DFT results

Hf2CrRh (P4/mmm) by PET-OMat-S (machine-learned potential) => volume 17.0 A^3/atom
chalcopyrite CuAlSe2 (I-42d), -1% biaxial strain in the (100) plane by DFT-PBEsol => strain energy 1.151 meV/atom, direction-averaged in-plane stress σ_ip (positive for tension) -0.873 GPa
Zr4CN3 (R-3m), at 9 GPa by DFT (LDA) => volume 11.4 A^3/atom
HgCd4SeTe4 (R3m) by SevenNet-l3i5 (machine-learned potential) => lowest ω_opt(Γ) (< 0 if imaginary) 18.15 cm-1
MoGeAs (P4/nmm) by DFT-PBEsol (remark: without LO-TO splitting) => highest optical phonon frequency at Γ 289 cm-1
In2S3 (R-3c), -3% biaxial strain in the (11-20) plane by DFT (r2SCAN) => volume 21.6 A^3/atom [expt.: unstrained In2S3 (R-3c): volume 21.83 Å³/atom (diffraction)]
Ag4TiTe4 (I-42m), -3% biaxial strain in the (110) plane by hybrid DFT (HSE06) => calculated VBM–CBM gap 1.53 eV
ordered Mg0.5Cd0.5Te (Pmn21) by hybrid DFT (HSE06) => calculated VBM–CBM gap 2.30 eV
PdCu2Sn4 (R-3m) by BEEF-vdW => ΔE_f -0.11 eV per atom
Tl2MgF4 (I4/mmm) by HSEsol => calculated VBM–CBM gap 4.56 eV
ScSnN (P-6m2) by PET-OMat-S (machine-learned potential) (remark: without LO-TO splitting) => highest optical phonon frequency at Γ 467 cm-1
Hf3ZrSn2 (P-4m2), -1.5% biaxial strain in the (001) plane by vdW-DF-cx => near-Fermi-level density of states (DOS, window half-width ≈ 0.2 eV) 0.647 states/eV per atom, strain energy 5.039 meV/atom, direction-averaged in-plane stress σ_ip (positive for tension) -2.298 GPa
YPd2Al (P63/mmc), +3.38% shear strain between [11-20] and [1-100] by DFT-PBEsol => near-Fermi-level density of states (DOS, window half-width ≈ 0.2 eV) 0.558 states/eV per atom, strain energy 2.456 meV/atom, shear stress 1.286 GPa
Pb3Sn2SeTe4 (R3m) by PET-OMAD-S (machine-learned potential) => ΔE_f -0.37 eV per atom
Sr2SbH (P4/nmm) by WC => electron effective mass m* 0.52 m_e
Mo3As (Pm-3n), on the lattice of Nb3As by DFT (r2SCAN) => lowest ω_opt(Γ) (< 0 if imaginary) 50.75 cm-1, electron-phonon coupling constant λ 1.373, mean free path of electrons at 300 K 1.872 nm